Within r²SCAN+rVV10, Ta3NiSe (P4/mmm) is found to have a theoretical band gap Eg of 0.00 eV.

Li2VF6 (P42/mnm) was studied in r²SCAN+U, where its ρ equals 3.19 g/cm³ and its signed distance to the hull of all other phases (positive above) equals -47 meV/atom.

As measured, NaC2N3 (P21/c) has a volume of 12.49 Å³/atom (295 K, diffraction). Within r2SCAN meta-GGA, NaC2N3 (C2) is found to have a V/N of 11.5 A^3/atom.

Within r2SCAN meta-GGA, Cs2Os2O9 (P1) is found to have a V/N of 19.5 A^3/atom.

Ti3S2Br6 (P-3m1) (double counting: following, kelvin: 600) was studied in PBEsol+DMFT at 600 K, paramagnetic, where its charge gap of the paramagnetic DMFT solution equals 0.0 eV, its m*/m_band (DMFT) equals 1.7, its γ per formula unit (DMFT) equals 52.3 mJ/(mol K²), its largest long-lived local moment of the paramagnet along a single axis from dynamical mean-field theory equals 0.5 μB and its largest DMFT instantaneous on-site magnetic moment (z component) equals 1.45 μB.

Ba2H3I (P-3m1) was studied in HSE06 hybrid DFT, where its V/N equals 23.7 A^3/atom.

Within HSE06 hybrid DFT, Bi2ZnTiO6 (P4mm) is found to have a theoretical min. direct gap of 3.46 eV, a ρ of 7.70 g/cm³ and a signed distance to the hull of all other phases (positive above) of 69 meV/atom.

Ta2Mo3B4 (Pmmn) (nonmagnetic calculation) was studied in GGA-PBE, where its V/N equals 11.4 A^3/atom.

lithium tetrathiophosphate (Li3PS4) (Pmn21) was studied in r²SCAN+rVV10, where its total magnetic moment per atom equals 0.00 μ_B/atom.

NaVTeO6 (Ima2) was studied in r2SCAN meta-GGA, where its V/N equals 13.9 A^3/atom.

Sc2CF2 (R-3m) was studied in r²SCAN+rVV10, where its total magnetic moment per atom equals 0.00 μ_B/atom.

Be2PtS3 (P-4m2) was studied in HSE06 hybrid DFT, where its theoretical band gap Eg equals 2.03 eV.

Within r2SCAN meta-GGA, GdFeC2 (Amm2) is found to have a bulk modulus B0 of 150 GPa.

Within r2SCAN meta-GGA, BaBiF6 (C2) is found to have a high-frequency dielectric constant ε∞ (r2SCAN) of 3.09.

TiSnSb (Fddd) was studied in r2SCAN meta-GGA, where its total magnetic moment per atom equals 0.00 μ_B/atom.

Within a Pourbaix diagram (r²SCAN+rVV10, with tabulated energies of ions and oxides), MgSO3·5H2O (P1) (pH: 7) is found to have a Pourbaix decomposition energy at pH 7 and 1.23 V of 0.15 eV atom⁻¹, an atomic fraction lost to dissolution or gas evolution at pH 7 and 1.23 V (excluding O and H) of 100 % and a volume of O-bearing solid corrosion products normalized to the volume of material consumed (pH 7, 1.23 V) of 0.0.